DFT results

Measurements on PdSe2 (Pbca) find a volume of 21.20 Å³/atom (diffraction). 1T-PdSe2 (space group P-3m1) was studied in optB88-vdW, where its volume per atom equals 21 Å^3/atom.

VTiN2 (space group #164) (3:3 superlattice) was studied in PET-OMat-S (machine-learned potential), where its volume per atom equals 9 Å^3/atom.

Within PBEsol, Y2SrSe2S2 (space group #10) (1:1 superlattice) is found to have a volume per atom of 28 Å^3/atom.

Within r2SCAN, NiMo (space group #51) is found to have a volume per atom of 13 Å^3/atom.